Simulation summary

Q: What does LDA give for the point defect Y_Sr in tetragonal strontium titanate (I4/mcm, #140) (1/8 substitution) (remark: doubtful)?
A: The total spin moment ms of the cell is 0.333 μB and the maximum atom-resolved spin moment is 0.039 μB.

Q: What does r²SCAN+SOC give for the point defect v_V^{0} (site 1 of 4) in PtV15 (Pm-3m, #221) (V-rich limit, 32-atom supercell)?
A: The E_f is 2.84 eV.

Q: What does PBEsol give for TaVMoC2 (R3m)?
A: The elastic constant C33 is 465.0 GPa, the elastic constant C44 is 144.2 GPa, the Poisson's ratio (Hill) is 0.281, the polycrystalline longitudinal elastic wave velocity vl is 6.799 km/s, the S-wave velocity of the polycrystalline material is 3.751 km/s and the Debye temperature (elastic) is 555.6 K.

Task: estimate the PBEsol result for the point defect Li_i^{0} in SmC3O6H3 (R3m, #160) (26-atom supercell, referenced to the pure elements).
Answer: E_f -1.98 eV

Q: What does r²SCAN give for neutral antisite vanadium on the Fe sublattice in FeSbV (P63/mmc, #194) (36-atom simulation cell) (remark: doubtful)?
A: The mean outward NN displacement Δr around the defect is 0.019 angstrom and the largest displacement of a host atom is 0.131 angstrom.

Task: estimate the PBEsol result for the (1 0 0) GeNSc3 surface (P4/mbm, #127) (t_film = 6.1 Å).
Answer: E_surf 1.52 J/m^2

Q: What does HSE06 give for magnesium germanium nitride (P21/c, #14)?
A: The computed smallest direct gap is 3.895 eV.
In the lab, MgGeN2 (Pna21) shows a band gap of 4.28 eV (film, optical transmittance).

Task: estimate the LDA result for the point defect Pb_Au in β-AuTi3 (1/8 substitution) (remark: doubtful: it includes the strain energy of another functional's geometry).
Answer: energy of substitution 0.96 eV

Q: What does r²SCAN+D3(BJ) give for the point defect V_Li^{0} in LiO6ScTi2 (R3, #146) (40-atom supercell, referenced to the pure elements) (remark: doubtful: it includes the strain energy of another functional's geometry)?
A: The E_f is 5.93 eV.

Q: What does PBEsol give for Sn substituting for Al in PtZn2Al (P63/mmc) (1 in 8)?
A: The density of states within about 0.4 eV of the Fermi energy is 0.215 states/eV per atom.

Q: What does HISS+SOC give for the (0 1 0) Cd5S2SeTe2 surface (Cm, #8) (t_film = 8.7 Å)?
A: The electron affinity is 3.77 eV.

Q: What does r²SCAN give for the (11-20) InSe2V surface (P-6m2, #187) (t_film = 6.6 Å)?
A: The E_surf is 0.72 J/m^2.

Task: estimate the vdW-DF2 result for the (0 0 1) CdGa2GeO6 surface (C2/c, #15) (t_film = 5.2 Å).
Answer: ionization potential 7.22 eV

Task: estimate the LDA result for the point defect Pt_Hf in cubic hafnium(IV) nitride (I-43d, #220) (1/12 substitution) (remark: doubtful: it includes the strain energy of another functional's geometry).
Answer: energy of substitution 8.39 eV

Q: What does vdW-DF give for the point defect Cu_Ni in NiV7 (Im-3m, #229) (1/4 substitution) (remark: doubtful: it includes the strain energy of another functional's geometry)?
A: The energy of substitution is 0.78 eV.

Q: What does r²SCAN give for the (11-20) CHfNbSn surface (P-3m1, #164) (t_film = 6.5 Å)?
A: The E_surf is 2.13 J/m^2.

Task: estimate the PBEsol result for the point defect V_B^{0} in BN3Zr4 (Pm-3m, #221) (32-atom simulation cell).
Answer: density of states within about 0.4 eV of the Fermi energy 0.303 states/eV per atom

Q: What does r²SCAN give for a neutral Bi-on-P antisite in CaMg2PBi (P3m1) (45-atom cell)?
A: The mean outward NN displacement Δr around the defect is 0.166 angstrom and the largest displacement of a host atom is 0.172 angstrom.

Task: estimate the PBEsol result for the (101) surface of Mg4Pd5Cu (P4/mmm) (12.3 Å film).
Answer: E_surf 1.71 J/m^2

Q: What does PBEsol+DMFT give for the (10-11) Al2Mn2V3 surface (R-3m, #166) (t_film = 3.5 Å)?
A: The largest long-lived d-shell local moment in the paramagnetic state is 3.558 μB and the highest instantaneous on-site magnetic moment of the d electrons is 3.706 μB.

Q: What does r²SCAN give for the point defect N_B in chromium tetraboride (Immm, #71) (1/24 substitution)?
A: The lattice parameter a is 2.886 angstrom, the unit-cell edge length b is 4.698 angstrom, the lattice constant c is 5.432 angstrom, the average distance from the dopant site to its 4 nearest neighbors is 1.840 angstrom and the relative change in volume per atom is 0.047 %.

Q: What does r²SCAN+rVV10 give for Sn substituting for Si in BeAg2SiTe4 (I-4) (1 in 4)?
A: The energy of substitution is -0.22 eV.

Q: What does r²SCAN give for MnGaSn (I4/mmm) (remark: doubtful)?
A: The G_Hill is 37.74 GPa, the VRH-averaged elastic modulus E is 93.79 GPa, the elastic constant C11 is 102.7 GPa, the elastic constant C12 is 18.14 GPa, the elastic constant C13 is 43.89 GPa and the elastic constant C33 is 152.3 GPa.

Task: estimate the LDA result for Ti2SnO6 (P-31m).
Answer: directionally averaged hole effective mass (harmonic mean) 1.221 m_0